With PBEsol, we obtain for octalithium stannate (space group No. 185) an average volume per atom of 9.9 Å³ per atom. Measurements on Li8SnO6 (R-3) find a volume of 8.77 Å³/atom (diffraction).
Calculations on Cu₈S₅Se₃ (space group No. 156) with PET-OMat-S (machine-learned potential) yield an average volume per atom of 18.7 Å³ per atom.
Calculations on HfTe₄W (space group No. 156) with rev-vdW-DF2 yield an average volume per atom of 27.8 Å³ per atom.
With PBEsol, we obtain for vacancy-ordered double perovskite rubidium hexachlorostannate (space group No. 225) an average volume per atom of 29.0 Å³ per atom. Experiment gives it a volume of 28.94 Å³/atom (diffraction).
Calculations on aluminum nitride (ε_[0001] = -0.8%, uniaxial) with PBEsol+D3 yield an average volume per atom of 10.4 Å³ per atom. Measurements on unstrained AlN (P63mc) find a volume of 10.43 Å³/atom (diffraction).
With PET-OMat-S (machine-learned potential), we obtain for cesium platinide (space group No. 194) an average volume per atom of 40.7 Å³ per atom.
Calculations on O₃ScY (space group No. 155) with PBE yield an average volume per atom of 13.3 Å³ per atom.
With vdW-DF-cx, we obtain for Hf3ZrSe8 (space group C2/m) an average volume per atom of 24.6 Å³ per atom.
With PET-OMat-S (machine-learned potential), we obtain for AlBiO₃ (space group No. 160) an average volume per atom of 11.5 Å³ per atom.
With MACE-MPA-0 (machine-learned potential), we obtain for AuNbO₆Sr₂ (space group No. 225) an average volume per atom of 14.1 Å³ per atom.
With r²SCAN, we obtain for hexagonal tungsten carbide (space group No. 187) (under 12 GPa) an average volume per atom of 10.1 Å³ per atom. As measured, WC (P-6m2) at ambient pressure has a volume of 10.32 Å³/atom (diffraction).
With r²SCAN+D3(BJ), we obtain for SeTe₂Zn₃ (space group No. 156) an average volume per atom of 26.1 Å³ per atom.
With MACE-MPA-0 (machine-learned potential), we obtain for InAlSb2 (space group R3m) (at 1 GPa) an average volume per atom of 32.2 Å³ per atom.
Calculations on AgH₂NaO₂ (space group No. 28) with SevenNet-0 (machine-learned potential) (remark: doubtful: it relaxed to a cell whose proportions differ from the given one's by over 8%) yield an average volume per atom of 12.1 Å³ per atom.
With PBE, we obtain for platinum an average volume per atom of 15.6 Å³ per atom. In experiments on it, the volume is 15.09 Å³/atom (diffraction).
With PBEsol, we obtain for C₂Si₉Sn (space group No. 8) (ε_[010] = -2%, uniaxial) an average volume per atom of 17.0 Å³ per atom.
With CHGNet 0.3.0 (machine-learned potential), we obtain for O₆PbSnTi₂ (space group No. 123) (under 1.5 GPa) an average volume per atom of 12.3 Å³ per atom.
Calculations on O₆Pb₂SnTi (space group No. 123) (under 12 GPa) with PBE yield an average volume per atom of 12.6 Å³ per atom.
Calculations on Al₂LiPd (space group No. 225) with r²SCAN yield an average volume per atom of 14.0 Å³ per atom. Experimentally, it has a volume of 13.81 Å³/atom (diffraction).
Calculations on Ga₂SSe (space group No. 186) (ε_[1-100] = +2%, uniaxial) with PBE+D3(BJ) yield an average volume per atom of 23.2 Å³ per atom.
Calculations on tetragonal barium peroxide (-1% equibiaxial strain in (110)) with PBE yield an average volume per atom of 16.7 Å³ per atom. In experiments on unstrained BaO2 (I4/mmm), the volume is 16.52 Å³/atom (diffraction).
With MACE-MPA-0 (machine-learned potential), we obtain for CuH₆MgSn₂ (space group No. 38) an average volume per atom of 14.1 Å³ per atom.
With PBE, we obtain for Ge₂NiZr (space group No. 31) (+1.5% equibiaxial strain in (001)) an average volume per atom of 16.9 Å³ per atom.
With PBE, we obtain for hafnium nitride (space group No. 194) (ε_[0001] = -1.6%, uniaxial) an average volume per atom of 11.6 Å³ per atom. When unstrained HfN (Fm-3m) is measured, the volume is 11.53 Å³/atom (diffraction).
Calculations on tantalum pentoxide (space group No. 25) (ε_[001] = +1%, uniaxial) with PBEsol yield an average volume per atom of 12.4 Å³ per atom. Experimentally, unstrained Ta2O5 (Pmmm) has a volume of 12.73 Å³/atom (diffraction).
With PBE, we obtain for AgAl₂Co (space group No. 123) an average volume per atom of 14.2 Å³ per atom.
Calculations on rock-salt PbSe (space group Fm-3m) with PBEsol yield an average volume per atom of 28.3 Å³ per atom. When PbSe (Fm-3m) is measured, the volume is 28.67 Å³/atom (298 K, diffraction).
Calculations on GeO₆Si₂ (space group No. 21) (-1.5% equibiaxial strain in (001)) with PBEsol yield an average volume per atom of 14.5 Å³ per atom.
Calculations on Nd₂NiO₄ (space group No. 139) with PET-OMat-S (machine-learned potential) yield an average volume per atom of 14.0 Å³ per atom. Experimentally, it has a volume of 12.96 Å³/atom (diffraction).
With CHGNet 0.3.0 (machine-learned potential), we obtain for PdNi3 (space group P4/mmm) an average volume per atom of 12.0 Å³ per atom.
With r²SCAN, we obtain for CGe₂Si₂Sn (space group No. 8) an average volume per atom of 18.9 Å³ per atom.
Calculations on orthorhombic tridymite (SiO2) (space group C2221) (+1% biaxial strain in the (001) plane) with non-SCC DFTB (tight binding) yield an average volume per atom of 14.2 Å³ per atom. In the lab, unstrained SiO2 (C2221) shows a volume of 15.08 Å³/atom (diffraction).